DFT results

r²SCAN predicts that FeSi-type ruthenium monosilicide (P213) ([001] axis strained uniaxially by +3%) (remark: doubtful: the gap is so narrow that the bands may be crossed or inverted) has a calculated electronic band gap of 0.13 eV. Experiment gives unstrained RuSi (P213) a band gap of 0.26 eV (electrical transport).

HSEsol gives RhCuTe4 (P2/m) ([100] axis strained uniaxially by +1.6%) a calculated electronic band gap of 0.00 eV.

mBJ predicts that HgCN2 (P21/c) has a calculated electronic band gap of 3.03 eV.

GGA-PBEsol gives LaNi2Al3 (P6/mmm) a calculated electronic band gap of 0.00 eV.

HSE predicts that fergusonite yttrium niobate has a calculated electronic band gap of 5.23 eV. As measured, it has an optical gap of 4.1 eV (absorbance spectrum).

HSE predicts that Rb2NbSeBr3F2 (Fmm2) has a calculated electronic band gap of 2.69 eV.

HSE gives double perovskite LiLa2NbO6 (biaxially strained by +0.5% in the (001) plane) a calculated electronic band gap of 5.06 eV.

HSE gives BaAu2SiTe3Se (Cm) a calculated electronic band gap of 0.88 eV.

HSE06+D3(BJ) gives HfVI6 (P-31m) (remark: not the ground state) a calculated electronic band gap of 1.84 eV.

GGA-PBEsol predicts that Sc4BSe3 (Cmmm) has a calculated electronic band gap of 0.00 eV.

evGW0@r²SCAN gives In3GaP3As (Amm2) (+3% equibiaxial strain in (001), other strain components zero) a calculated electronic band gap of 0.83 eV.

rev-vdW-DF2 gives NiAs-type MgTe (P63/mmc) a calculated electronic band gap of 0.78 eV. As measured, MgTe (phase not stated) has a band gap of 3.49 eV.

vdW-DF-C09 predicts that MoCo3 (P63/mmc) (constrained to the MoRh3 lattice) has a calculated electronic band gap of 0.00 eV.

HSE predicts that lithium metagermanate (P212121) has a calculated electronic band gap of 5.35 eV. In experiments on Li2GeO3 (Cmc21), the optical gap is 6.0 eV.

r²SCAN-L predicts that ZrNb3C2N2 (P4/mmm) (constrained to the TiNb3C2N2 lattice) has a calculated electronic band gap of 0.00 eV.

GGA-PBEsol gives BaCaIrAgN (Imma) (biaxially strained by +0.5% in the (001) plane) a calculated electronic band gap of 0.00 eV.

HSE gives W4C3 (I4/mmm) a calculated electronic band gap of 0.00 eV.

evGW0@r²SCAN gives Ag2ZnSnTe4 (I-4) (+2.25% equibiaxial strain in (001), other strain components zero) a calculated electronic band gap of 0.73 eV.

N12 predicts that beta-cristobalite silica (I-42d) (sheared by +3% between the [110] and [001] axes) has a calculated electronic band gap of 6.19 eV. In experiments on unstrained SiO2 (phase not stated), the band gap is 9.0 eV (indirect).

HSE gives Pb3Hg2SSe4 (R3m) a calculated electronic band gap of 0.78 eV.

HSE gives Pd5Ag4 (I4/mmm) a calculated electronic band gap of 0.00 eV.

PBEsol+DMFT gives Ti2O (P42/mnm) a calculated electronic band gap of 0.00 eV.

r²SCAN gives TiMo6 (R-3m) a calculated electronic band gap of 0.00 eV.

SOGGA gives Ru5Ge (P2/m) ([010] axis strained uniaxially by +2%) a calculated electronic band gap of 0.00 eV.

HSE predicts that CaLa2Zn (P4/mmm) has a calculated electronic band gap of 0.00 eV.

HSE gives BaCaZnTe3 (Cmcm) (+2.25% shear strain between [001] and [100]) a calculated electronic band gap of 2.09 eV.

optB88-vdW predicts that In3PAsSb (C2221) has a calculated electronic band gap of 0.00 eV.

rev-vdW-DF2 gives RuNiIr (I4mm) a calculated electronic band gap of 0.00 eV.

r²SCAN gives Mg2Pb3S3Se2 (R-3m) a calculated electronic band gap of 0.85 eV.

r²SCAN-L gives BeHgCd2S4 (R3m) (constrained to the BeHgZn2S4 lattice) a calculated electronic band gap of 1.34 eV.

HSE12s predicts that AuPb (P21/m) has a calculated electronic band gap of 0.00 eV.

r²SCAN+D3(BJ) gives Na2TiO3 (C2/c) a calculated electronic band gap of 4.16 eV.